Computed values

## CuMg4O5 [C2]
r2SCAN+U results
average volume per atom: 9.4 A^3/atom

## ordered Ga1.5Al0.5O3 [R-3, #148]
HSE06 hybrid DFT results
calculated VBM–CBM gap: 5.31 eV
measured: Ga1.5Al0.5O3 (alloy, monoclinic beta, C2/m): band gap 5.15 eV (film, XPS energy loss onset)

## phosphorus oxynitride [P41, #76]
r2SCAN meta-GGA results
average volume per atom: 12.2 A^3/atom

## BeZn3Te4 [P-43m, #215]
HSE06 hybrid DFT results
calculated VBM–CBM gap: 2.73 eV

## rutile cobalt dioxide
r2SCAN meta-GGA results
magnetic moment: 0.33 Bohr magnetons per atom

## YTiO3F [C2/m]
Boltzmann equation in r2SCAN results
fractional contribution of intermode tunnelling to κph at T = 300 K from the phonon Boltzmann equation in r2SCAN: 11.00 %
ratio of largest to smallest principal lattice thermal conductivity at 300 K from the phonon Boltzmann equation at the r²SCAN level: 2.49
smallest principal value of the lattice thermal conductivity tensor at 300 K from the Boltzmann transport equation with r²SCAN: 2.45 W/m·K
mean relative phonon linewidth at 300 K (BTE, r2SCAN): 3.10 %
Tr(κL)/3 (r2SCAN, T = 300 K): 4.2 W/m·K

## Ca3Ba3Na [I4mm, #107]
r2SCAN meta-GGA results
magnetic moment: 0.08 Bohr magnetons per atom

## YScO2S [P3m1], temperature: 300, grain: 20
r2SCAN meta-GGA results
phonon thermal conductivity along the c axis at 300 K from r2SCAN Boltzmann transport calculations: 7.05 W/m·K